LaBiO2Te (I4mm, no. 107)
functional: DFT-LDA
remark: without LO-TO splitting
highest Γ-point phonon frequency: 420 cm^-1

CsIF6 (R-3m, no. 166)
functional: PBEsol+D3(BJ)
V/N: 19.3 Å^3/atom

Zr4GaSnC2 (P-6m2, no. 187)
functional: DFT (PBEsol)
heat of formation: -0.86 eV per atom

Mg3CdO4 (Imm2, no. 44)
functional: DFT (PBEsol)
heat of formation: -2.24 eV per atom

Mg3GeSe4 (I-42m), on the lattice of Mg3SnSe4
functional: r2SCAN meta-GGA
static dielectric constant κ: 10.0

NaLi2BiBr6 (R-3, no. 148), +2.25% biaxial strain in the (0001) plane
functional: DFT (PBEsol)
V/N: 29.5 Å^3/atom

Lu4Ir2AgAuC2 (I4/mmm)
functional: MACE-MPA-0 (machine-learned potential)
Voigt–Reuss–Hill shear modulus: 46.94 GPa
VRH-averaged elastic modulus E: 126.2 GPa
c11: 153.4 GPa
c12: 98.64 GPa
c13: 103.1 GPa
c33: 400.1 GPa

BaZnPt2O6 (Amm2)
functional: MACE-MPA-0 (machine-learned potential)
remark: without LO-TO splitting
highest Γ-point phonon frequency: 631 cm^-1

Mo3WN2 (Pmm2, no. 25), +2% uniaxial strain along [001], other dimensions held
functional: PET-OMat-S (machine-learned potential)
ΔE vs. the undeformed cell: 7.016 meV/atom
σ (uniaxial, tension positive): 8.913 GPa

BeO2 (Pa-3)
functional: r2SCAN meta-GGA
softest optical mode frequency at q = 0 (negative if unstable): 359.2 cm^-1
average lattice thermal conductivity at 300 K: 22.09 W/m·K
mean κ_lat of the monoisotopic crystal at T = 300 K: 22.11 W/m·K

V3Ge2Sn (P3m1, no. 156)
functional: DFT (PBEsol)
remark: doubtful
electronic DOS in a window of about ±0.4 eV centered on the Fermi energy: 0.909 states/eV per atom
spin polarization around the Fermi energy: 18.04 %
maximum atom-resolved spin moment: 2.555 μB

Nb2RuNiSn2 (I-42d, no. 122)
functional: DFT (PBEsol)
softest optical mode frequency at q = 0 (negative if unstable): 96.05 cm^-1

Cu3Rh2Pt (P3m1, no. 156)
functional: SevenNet-l3i5 (machine-learned potential)
V/N: 13.6 Å^3/atom

AlP (P42/mnm, no. 136), +1.5% biaxial strain in the (100) plane
functional: RS-DDH
computed electronic band gap: 2.44 eV
measured: unstrained AlP (F-43m): band gap 2.45 eV (300 K, indirect)

InAl4Sb3As2 (R3m, no. 160)
functional: DFT (PBEsol)
V/N: 27.7 Å^3/atom

Bi3SbS4Br4 (P1, no. 1), +1.2% biaxial strain in the (100) plane
functional: HSE06+D3(BJ)
computed electronic band gap: 1.99 eV

RuAl3 (Pm-3n, no. 223)
functional: DFT (PBEsol)
V/N: 14.4 Å^3/atom

Sc2Co3Al (R-3m, no. 166)
functional: HSE06 hybrid DFT
remark: doubtful: it relaxed to a cell whose proportions differ from the given one's by over 8%
softest optical mode frequency at q = 0 (negative if unstable): 99.93 cm^-1

HfVInN (P-3m1, no. 164)
functional: mBEEF
V/N: 14.8 Å^3/atom

rock-salt SrSe (Fm-3m, no. 225), -2.4% biaxial strain in the (001) plane
functional: r2SCAN meta-GGA
ΔE vs. the undeformed cell: 14.46 meV/atom
half-trace of the in-plane stress tensor (compression negative): -3.232 GPa

HfZn2Si (P4/mmm, no. 123)
functional: HSE06 hybrid DFT
electronic DOS in a window of about ±0.2 eV centered on the Fermi energy: 0.303 states/eV per atom
Fermi-surface average of vF: 7.642 10⁵ m/s
Voigt–Reuss–Hill shear modulus: 71.08 GPa
VRH-averaged elastic modulus E: 177.0 GPa
c11: 221.7 GPa
c12: 83.11 GPa

Na3BiSb2Te6 (C2/m)
functional: DFT (PBEsol)
remark: doubtful: it relaxed to a cell whose proportions differ from the given one's by over 8%
harmonic average of the effective mass of holes over crystal directions: 0.483 mₑ
Voigt–Reuss–Hill shear modulus: 17.28 GPa
VRH-averaged elastic modulus E: 43.63 GPa
largest normal-mode wavenumber at the simulation cell's Brillouin-zone center: 157.4 cm^-1
energy relative to the composition-weighted average of NaBiTe2 and NaSbTe2 in their R-3m forms: 0.614 meV/atom
ν_VRH: 0.262

InGaSTe (Pm, no. 6), +1% biaxial strain in the (001) plane
functional: DFT (PBEsol)
remark: doubtful
static dielectric constant κ: 20.7

Rb2TeO3 (P321, no. 150), on the lattice of Cs2TeO3
functional: r2SCAN meta-GGA
average nearest-neighbour interatomic distance: 2.276 angstrom
average of the 6 shortest interatomic distances from the Rb site: 3.131 angstrom

BaMnWO6 (P312, no. 149), +2% uniaxial strain along [11-20], other dimensions held
functional: r2SCAN meta-GGA
softest optical mode frequency at q = 0 (negative if unstable): 66.16 cm^-1

CaMgSi (Pnma, no. 62)
functional: revPBE0
computed electronic band gap: 0.93 eV
measured: band gap 0.26 eV (photoemission)

BaCF (C2/m, no. 12), -1.2% biaxial strain in the (001) plane
functional: r2SCAN meta-GGA
static dielectric constant κ: 8.2

Ir2CuNiAl4 (C222, no. 21)
functional: TPSS
remark: doubtful: it includes the strain energy of another functional's geometry
heat of formation: -0.69 eV per atom

Ge2As2O (Cmc21, no. 36)
functional: SevenNet-l3i5 (machine-learned potential)
softest optical mode frequency at q = 0 (negative if unstable): 46.37 cm^-1

Sr2CaZn (P4mm, no. 99)
functional: r2SCAN meta-GGA
heat of formation: -0.09 eV per atom

Ba2Sr2AsSbCl2 (P2/m, no. 10)
functional: DFT (PBEsol)
remark: without LO-TO splitting
highest Γ-point phonon frequency: 150 cm^-1

Au2MnGeSe4 (I-42m)
functional: PET-OMat-S (machine-learned potential)
heat of formation: -0.15 eV per atom